Simulation summary

Ti4Pt3NiGe4 (space group R3m) (-1.5% biaxial strain in the (0001) plane) was studied in r2SCAN, where its V/N equals 16.6 Å³ per atom. Sn2GeSiO8 (space group P3m1, no. 156) was studied in PBEsol, where its V/N equals 23.2 Å³ per atom. Sn3CGe2 (space group I-4m2) was studied in PBEsol, where its V/N equals 23.8 Å³ per atom. Within PBE, tetragonal BaTiO3 (+0.8% [001] uniaxial strain) is found to have a V/N of 13.6 Å³ per atom. In experiments on unstrained BaTiO3 (P4mm), the volume is 12.86 Å³/atom (diffraction).